[CHGNet 0.3.0 (machine-learned potential)] silver tantalate (AgTaO3) [C2/m]: V/N = 14 Å³/atom; vs expt.: AgTaO3 (R3c): volume = 12.10 Å³/atom (diffraction)
[PBEsol] GeSiO4 [P-421m], (100)-plane biaxial strain: -0.8%: elastic strain energy = 1.800 meV per atom, average in-plane stress (σxx + σyy)/2 (tensile > 0) = -3.854 GPa
[r²SCAN] barium hexafluorosilicate (BaSiF6) [R-3], lattice parameters set to SrSiF6 values: onset of the high-absorption region (α ≥ 10/μm) = 9.509 eV, R at 589 nm = 3.466 %, n at 589 nm = 1.458, imaginary part of the refractive index at 589 nm = 0.000, n at 193 nm = 1.536, imaginary part of the refractive index at 193 nm = 0.000
[LDA] CrRaS2 [P4/nmm], (001)-plane biaxial strain: +1.5%: electronic DOS in a window of about ±0.2 eV centered on the Fermi energy = 0.185 states/eV per atom, DOS spin polarization near EF = 51.48 %, maximum site-projected spin moment = 3.153 μ_B, magnetocrystalline anisotropy energy (positive for an easy axis) = 0.149 meV per atom, magnetocrystalline anisotropy energy per unit volume (positive values favor an easy axis) = 1.007 MJ/m³, orbital magnetic moment of the most magnetic element = -0.019 μ_B
[HSE06] Cd3Mg2Se5 [I-4m2]: bulk elastic modulus = 50 GPa
[BEEF-vdW] CdSiF6 [R-3] (remark: doubtful): hole conductivity effective mass (directional harmonic mean) = 3.343 m_e
[optB88-vdW] Sr2MoAgO6 [C2/m], on the lattice of Ba2MoAgO6: electronic DOS in a window of about ±0.2 eV centered on the Fermi energy = 0.572 states/eV per atom
[PBEsol] Sr3ZnO4 [Pm-3m]: heat of formation = -2.3 eV atom⁻¹
[PET-OMAD-S (machine-learned potential)] 36H-silicon carbide, uniaxial strain ε = +3% along [0001]: V/N = 11 Å³/atom; vs expt.: unstrained SiC (P3m1): volume = 10.33 Å³/atom (diffraction)
[r²SCAN] InCuOTe [P4/nmm]: heat of formation = -0.7 eV atom⁻¹
[PBEsol] IrTi3 [Fm-3m] (remark: not the ground state): min. optical phonon freq. at Γ (imag. as negative) = 176.5 cm⁻¹
[HSE06] NbHf2YO8 [I-4m2]: heat of formation = -3.2 eV atom⁻¹
[PBEsol+DMFT] Ga6Os6Mn [Immm]: maximum long-time d-shell magnetic moment in the paramagnetic phase = 3.950 μ_B, largest instantaneous d-shell magnetic moment = 4.025 μ_B
[r²SCAN] plutonium disilicide (PuSi2) [Cmmm]: total magnetic moment per atom = 0.0 Bohr magnetons per atom
[SevenNet-0 (machine-learned potential)] Ga6N4PAs [P3m1] (remark: doubtful: it relaxed to a cell whose proportions differ from the given one's by over 8%): min. optical phonon freq. at Γ (imag. as negative) = 39.98 cm⁻¹
[WC] GaAu2Mg [P63/mmc] (remark: doubtful: it includes the strain energy of another functional's geometry): heat of formation = -0.5 eV atom⁻¹
[PBEsol] CaAg2I4 [C2/m] (remark: without LO-TO splitting): highest Γ-point phonon frequency = 187 cm⁻¹
[r²SCAN] Zn8Pt [I4/mmm], (001)-plane biaxial strain: +1%: calculated band gap = 0.0 eV
[r²SCAN] AgCdPS4 [I-4]: heat of formation = -0.4 eV atom⁻¹
[r2SCAN+rVV10] Pt5RhMg6 [Cmmm] (remark: doubtful: it includes the strain energy of another functional's geometry): heat of formation = -0.8 eV atom⁻¹
[r²SCAN] NbBiCa2O6 [C2/m]: V/N = 14 Å³/atom
[SevenNet-l3i5 (machine-learned potential)] NiMnCoFe [P2/m] (remark: not the ground state; without LO-TO splitting): highest Γ-point phonon frequency = 309 cm⁻¹
[r²SCAN] SnAlTa4 [I422]: heat of formation = 0.0 eV atom⁻¹
[WC] CdBa2B2O6 [R-3m]: effective mass of electrons = 0.43 m_e
[HSE06] Co2Au2TeO6 [C2/m]: calculated band gap = 1.2 eV
[PBEsol] Ti2SiGe [C2/m], (100)-plane biaxial strain: -1%: V/N = 15 Å³/atom
[r²SCAN] Cu4O3 [I41/amd], -1.6% biaxial strain in the (110) plane: total magnetic moment per atom = 0.3 Bohr magnetons per atom
[MACE-MPA-0 (machine-learned potential)] ZrHf2O [Cc]: V/N = 18 Å³/atom
[HSE06] RuNb2 [P-3m1]: electronic DOS in a window of about ±0.2 eV centered on the Fermi energy = 0.324 states/eV per atom, GH = 107.7 GPa, modulus of elasticity (Hill average) = 281.1 GPa, c11 = 374.8 GPa, c12 = 157.7 GPa, c13 = 185.9 GPa
[rev-vdW-DF2] rhombohedral antimony telluride [R-3m]: V/N = 33 Å³/atom; vs expt.: volume = 31.24 Å³/atom (diffraction)
[PBEsol] Co4IrTa [F-43m], (001)-plane biaxial strain: -1.5%: electronic DOS in a window of about ±0.2 eV centered on the Fermi energy = 1.676 states/eV per atom, DOS spin polarization near EF = -53.83 %, maximum site-projected spin moment = 1.163 μ_B, magnetocrystalline anisotropy energy (positive for an easy axis) = -0.056 meV per atom, magnetocrystalline anisotropy energy per unit volume (positive values favor an easy axis) = -0.775 MJ/m³, orbital magnetic moment of the most magnetic element = 0.049 μ_B
[SevenNet-0 (machine-learned potential)] K2NaYCl6 [R-3], -3% biaxial strain in the (0001) plane: elastic strain energy = 5.392 meV per atom, average in-plane stress (σxx + σyy)/2 (tensile > 0) = -0.914 GPa